Simulation summary

CoPt3GeSi3 (space group Pm), at 8 GPa by GGA-PBE => longest Pt–X distance (X = first-shell neighbor) 2.913 Å, change in cell volume -4.028 %
ordered LiGa₀.₅Al₀.₅O₂ (space group C2/m), +1.5% biaxial strain in the (010) plane by GGA-PBEsol => me* 0.46 mₑ
Co2InSb (space group P21) by GGA-PBE => density 8.803 g/cc, mean nearest-neighbor separation 2.482 Å, length of lattice vector a 5.075 Å, lattice constant b 5.022 Å, cell length c 5.325 Å, conventional-cell β 99.86 deg
TaW₂Nb₂ (space group I4/mmm) by GGA-PBE => density 14.16 g/cc, mean nearest-neighbor separation 2.795 Å, length of lattice vector a 3.250 Å, cell length c 16.30 Å, mean Nb-site bond distance (CN = 8) 2.832 Å
TaNbN2 (space group Pm), -2% uniaxial strain along [100] by PET-OMat-S (machine-learned potential) => average volume per atom 11.6 Å³ per atom
RbOH (space group Cmcm), -2% biaxial strain in the (001) plane by PET-OMat-S+D3(BJ) (machine-learned potential) => lowest optical-branch frequency at the BZ center (negative for an imaginary mode) -329.2 cm^-1
MgS (space group P6₃mc) by WC (remark: doubtful: it includes the strain energy of another functional's geometry) => formation energy -1.44 eV per atom [experiment: MgS (Fm-3m): formation enthalpy = -346 kJ/mol (298.15 K)]
θ-Al2O3 (space group C2/m), +1% uniaxial strain along [010], other dimensions held by GGA-PBEsol => strain energy Es 1.087 meV atom⁻¹, σ (uniaxial, tension positive) 3.651 GPa
Na₂V₃O₈ (space group P4bm) by PBE+U => largest atomic spin magnetic moment 1.020 Bohr magnetons
MnSe (space group P4/nmm) by rev-vdW-DF2 => intraband plasma frequency ωp (E ∥ c) 0.889 eV, orientation-averaged ρλ product 24.68 10⁻¹⁶ Ω m², ab-plane ρ × λ 17.39 10⁻¹⁶ Ω m², ρλ along the c-axis 152.6 10⁻¹⁶ Ω m²
BiSbSeTe2, sheet, +1.5% uniaxial strain along a shortest lattice vector by r²SCAN => valence band maximum below the vacuum level 5.32 eV
SnGe7 (space group P-43m) by GGA-PBE => average volume per atom 25.4 Å³ per atom
SrNiBO4 (space group Ccc2) by PBE+U => average volume per atom 15.1 Å³ per atom
TaWN2 (space group Pmm2) by GGA-PBEsol => calculated VBM–CBM gap 0.00 eV
LiSbSe₂ (space group R-3m) by WC => incompressibility 46 GPa
RbAuC₂N₂ (space group R-3), -1.6% biaxial strain in the (0001) plane by GGA-PBE => εzz (z normal to the (0001) plane) 1.155 %
Ag₂NiSn (space group Fm-3m), on the lattice of Cu2NiSn by GGA-PBEsol => mean nearest-neighbor separation 2.588 Å, mean Ag-site bond distance (CN = 8) 2.588 Å
Zn2InAl3O8 (space group Cm), +2% uniaxial strain along [100] by MACE-MPA-0 (machine-learned potential) => average volume per atom 10.9 Å³ per atom
ordered GaP₀.₅As₀.₂₅Sb₀.₂₅ (space group R3m), on the lattice of In4P2AsSb by GGA-PBEsol => mean nearest-neighbor separation 2.572 Å, mean Ga-site bond distance (CN = 4) 2.640 Å
HgCd2S2Se (space group P3m1) by GGA-PBE (remark: doubtful) => shear modulus (VRH average) 14.33 GPa, Young's modulus (Voigt–Reuss–Hill average) 39.18 GPa, C11 72.93 GPa, C12 40.81 GPa, C13 33.76 GPa, C33 79.59 GPa
NbHg (space group Pmma) by r²SCAN => density 12.80 g/cc, mean nearest-neighbor separation 2.899 Å, length of lattice vector a 4.814 Å, lattice constant b 3.005 Å, cell length c 5.264 Å, mean Hg-site bond distance (CN = 12) 3.004 Å
AuAg₂CuIn₁₂ (space group Pmm2), at 2 GPa by GGA-PBEsol => density of states N(E) averaged over approximately EF ± 0.4 eV 0.341 states/eV per atom
Zn₂Al₂S₅ (space group P-3m1) by PBE+D3(BJ) => formation energy -0.90 eV per atom
Ti4VCN4 (space group Immm) by rSCAN => density of states N(E) averaged over approximately EF ± 0.2 eV 0.460 states/eV per atom
Li2PdO2 (space group Immm), -2.25% uniaxial strain along [010] by GGA-PBEsol => average volume per atom 10.1 Å³ per atom [experiment: unstrained Li2PdO2 (Immm): volume = 10.41 Å³/atom (diffraction)]
rock salt SnSb (space group Fm-3m) by r2SCAN+D3(BJ) => incompressibility 62 GPa
NiCu (space group P-6m2), -3% biaxial strain in the (0001) plane by GGA-PBEsol (remark: doubtful) => average volume per atom 10.4 Å³ per atom
Ge2As2Te5 (space group P-3m1), -1.6% biaxial strain in the (0001) plane by rSCAN (remark: doubtful: the gap is so narrow that the bands may be inverted) => orientationally averaged effective hole mass (harmonic average) 0.083 mₑ
ordered PbSe₀.₅Te₀.₅ (space group Imma) by HSE (remark: doubtful: it includes the strain energy of another functional's geometry) => energy per atom referenced to the R-3m atomic arrangement 13.16 meV atom⁻¹
Al5As4Sb (space group R3m) by GGA-PBE => orientationally averaged effective hole mass (harmonic average) 0.262 mₑ
CaF2-type CoSi₂ by GGA-PBEsol => N(EF) 0.338 states/eV per atom, avg. Fermi velocity vF 7.621 10⁵ m/s
MoPtNi (space group Imm2), -2% uniaxial strain along [001] by GGA-PBEsol => average volume per atom 13.4 Å³ per atom